Calculated properties

Compound; Space group; Functional; Remark; E_f [eV per atom]; experimental value
Ge2Bi2STe4; R3m; rVV10; -; -0.17; -
Ca3SeC3; P-6m2; rev-vdW-DF2; doubtful: it includes the strain energy of another functional's geometry; -0.68; -
Nb2W2CN; P3m1; r2SCAN; -; -0.36; -
Zr3CuN4; I4/mmm; HSE06; -; -1.32; -
Ga5AuTe8; P-42m; PET-OMat-S (machine-learned potential); -; -0.30; -
LuTeH; P-6m2; PET-OMat-S (machine-learned potential); -; -1.06; -
SrSiNb2O8; C2/m; SevenNet-0 (machine-learned potential); -; -2.66; -
Mo5Nb3; P4mm; PET-MAD-S 1.6 (machine-learned potential); -; -0.06; -
V2TaTiGe2; P4mm; HSE06; -; -0.63; -
SnHf5Se12; F222; LDA; doubtful: it includes the strain energy of another functional's geometry; -1.07; -
CuNi2Fe; P4/mmm; r²SCAN+rVV10; -; -0.02; -
GaIn3NAs3; P3m1; LDA; -; -0.07; -
NbBiBa2O6; R-3; LDA; doubtful: it includes the strain energy of another functional's geometry; -2.81; -
In2Ga3N3Bi2; R3m; r²SCAN+SOC; -; -0.09; -
Zn2CuNiAu2Ti2; P-4m2; HSE06; -; -0.28; -
HfLi2Br2I4; C2/m; PET-OMat-S (machine-learned potential); -; -1.29; -
Hf3Zr2S6Se4; P3m1; rev-vdW-DF2; -; -1.63; -
LiCaN; P42/mmc; PBEsol; -; -0.73; LiCaN (Pnma): formation enthalpy = -217 kJ/mol (powder, high-temperature oxide melt drop solution calorimetry)
Zn3CdSe3Te; Cm; MACE-MPA-0 (machine-learned potential); -; -0.60; -
BiSb3Se4Te2; R3m; LDA; doubtful: it includes the strain energy of another functional's geometry; -0.19; -
Cu5Au; P-62m; MS-B86bl; -; -0.02; -
GaCoLa2; R3m; PET-OMat-S (machine-learned potential); -; -0.31; -
PtPdSi2; Pmn2_1; HSE06; doubtful: it includes the strain energy of another functional's geometry; -0.73; -
Bi3Zn3MgCs; Pmm2; SG4; -; -0.07; -